Calculated properties

HSE06 predicts that GdZn2Al2 (I4/mmm) has a theoretical band gap of 0.00 eV.
HISS+SOC predicts that HgCdSe2 (Pmn2_1, no. 31) has a theoretical band gap of 0.81 eV.
HISS+SOC predicts that GaTa2C MAX phase (P6_3/mmc, no. 194) (+1.2% biaxial strain in the (0001) plane) has a theoretical band gap of 0.00 eV.
LDA predicts that In3SbSe2 (I4/mmm, no. 139) (+1.6% uniaxial strain along [110]) has a theoretical band gap of 0.00 eV.
LDA gives Ba2InAsO6 (Fm-3m) (remark: doubtful: the gap is so narrow that the bands may be crossed or inverted) a theoretical band gap of 0.10 eV.
WC gives B8 BeTe a theoretical band gap of 0.00 eV. Measurements on BeTe (zincblende, F-43m) find a band gap of 2.7 eV.
PBEsol predicts that cubic antiperovskite K3OBr has a theoretical band gap of 0.90 eV.
HISS gives Al3Sc2Ge (R-3m, no. 166) a theoretical band gap of 0.00 eV.
r2SCAN predicts that Zn5Mg2Se2Te5 (R3m, no. 160) has a theoretical band gap of 1.07 eV.
HSE06 predicts that Ga4PAs2Sb (Pmm2, no. 25) (on the lattice of In4PAs2Sb) has a theoretical band gap of 0.00 eV.
HSE06 predicts that AuHgPd4Zr2 (Cmmm, no. 65) has a theoretical band gap of 0.00 eV.
PBE0 gives rock-salt SrSe (Fm-3m, no. 225) a theoretical band gap of 3.71 eV. In the lab, it shows a band gap of 3.81 eV (NaCl type, single crystal, 2 K, indirect, X conduction band to Gamma valence band).
EV93 gives BiCu2CsCl6 (R-3, no. 148) (-3% uniaxial strain along [0001], other dimensions held) a theoretical band gap of 2.22 eV.
PBEsol predicts that ZrCo2Si2 (Fmmm, no. 69) has a theoretical band gap of 0.00 eV.
B3PW91 predicts that PtSn3S4Se2Te2 (P1, no. 1) has a theoretical band gap of 1.31 eV.
LDA gives Te (R-3, no. 148) (at 1.5 GPa) a theoretical band gap of 0.00 eV. In experiments on Te (hexagonal, P3121) at ambient pressure, the band gap is 0.32 eV (electrical conductivity).